Computed values

We ran r2SCAN+D3(BJ) on Ta3TeI7 [P63mc] and found that its length of lattice vector a is 7.624 Å and its c is 14.05 Å. We ran r2SCAN on L12 InPt3 [Pm-3m] and found that its length of lattice vector a is 4.014 Å. When it is measured, a = 3.988 Å (diffraction). When Zn4BeSe3Te2 [Imm2] is calculated with HSE06, the length of lattice vector a is 4.075 Å, the b lattice parameter is 4.088 Å, the c is 28.93 Å, the ρ is 5.256 g/cc, the mean nearest-neighbor separation is 2.475 Å and the shortest interatomic distance is 2.343 Å. We ran r2SCAN on Sb substituting for Ge (6-fold site) in Ca3Mg4Ge4 [C2/m] (1 in 12) and found that its length of lattice vector a is 8.675 Å, its b lattice parameter is 14.98 Å, its c is 4.503 Å, its ⟨dNN⟩ (dopant site, 6-fold coordination) is 2.927 Å and its relative change in mean atomic volume is 1.737 %.